Simulation summary

formula	space group	case	method	V/N [Å^3/atom]	experiment
Ru2B3	P63/mmc, #194	-	LDA	9.0	volume 9.36 Å³/atom (diffraction)
N2H8AtCl	F-43m, #216	under an applied pressure of 6 GPa	PET-MAD-S 1.6 (machine-learned potential)	9.9	-
ordered In0.2Ga0.6Al0.2Sb	R3m, #160	-2% equibiaxial strain in (0001)	PET-OMat-S (machine-learned potential)	30.4	-
Ti2MoWS2Te6	Cm	-	rVV10	25.4	-
CoMn	Pm-3m, #221	+1.2% equibiaxial strain in (110)	r²SCAN	11.7	-
MoNb5	Cmmm, #65	-	MACE-MPA-0 (machine-learned potential)	17.7	-
HfSn2GeP4	Cm, #8	-	HSE06	26.3	-
ordered Sc0.5Ga0.25Al0.25N	P2/m, #10	uniaxial [100] strain of -1%	PBEsol	10.0	-
CdO	P63mc, #186	-	PET-OMat-S (machine-learned potential)	17.1	CdO (Fm-3m): volume 12.94 Å³/atom (diffraction)
SnSe	Fmm2, #42	under an applied pressure of 4 GPa	r2SCAN+rVV10	25.7	SnSe (Fm-3m) at ambient pressure: volume 27.27 Å³/atom (diffraction)
Ga5As2Sb3	Imm2	-	LDA	25.5	-
ordered Cd0.5Zn0.5SnO3	R3, #146	-	PBEsol	12.1	-
ordered Sn0.5Ge0.4Si0.1	Imm2, #44	under an applied pressure of 2 GPa	HSE06	27.4	-
orthorhombic Bi2S3	-	uniaxial [001] strain of -1.6%	rVV10	25.8	unstrained Bi2S3 (Pnma): volume 25.35 Å³/atom (diffraction)
AgBiF4	I41/amd	-	SevenNet-l3i5 (machine-learned potential)	15.8	-
HfZr3CN3	Pm-3m	-	BEEF-vdW	12.3	-
LiCaP	P63/mmc, #194	-	HSE06	19.2	-
NbS	P-6m2, #187	-	PET-OMat-S (machine-learned potential)	15.8	volume 15.55 Å³/atom (diffraction)
trirutile-type Bi2MgO6	-	-	PET-OMat-S+D3(BJ) (machine-learned potential)	13.1	-
Ag2MgSrSi2	C2/m, #12	-	PET-MAD-S 1.6 (machine-learned potential)	20.9	-
AsBi3P2	Cm	-	LDA	26.7	-
Nb2B	R-3m, #166	-	PET-OMAD-S (machine-learned potential)	13.9	-
NiNb2	I4/mcm, #140	-	HSE12	15.4	-
SbS2	C2/m, #12	-	HSE06+D3(BJ)	21.6	-
AlY2CaO	P4/mmm, #123	-	PBEsol	20.7	-
Sr2Se3	I41md, #109	-	PET-OMat-S (machine-learned potential)	28.9	-
Zr3YN4	Pm-3m, #221	-	PET-OMAD-S (machine-learned potential)	12.3	-
H3S2	P1	at 1.5 GPa	r2SCAN+D3(BJ)	13.2	-
PbCl4	I-42m, #121	-	PBEsol+D3(BJ)	27.9	PbCl4 (C2/c): volume 30.40 Å³/atom (150 K, diffraction)
InV3	Pm-3n, #223	under an applied pressure of 6 GPa	r2SCAN+SOC	14.6	-
PbTi3	P63/mmc, #194	-	HSE12s	18.2	-
SrBaSeSO8	P3m1, #156	+1% equibiaxial strain in (10-10)	PBEsol	17.8	-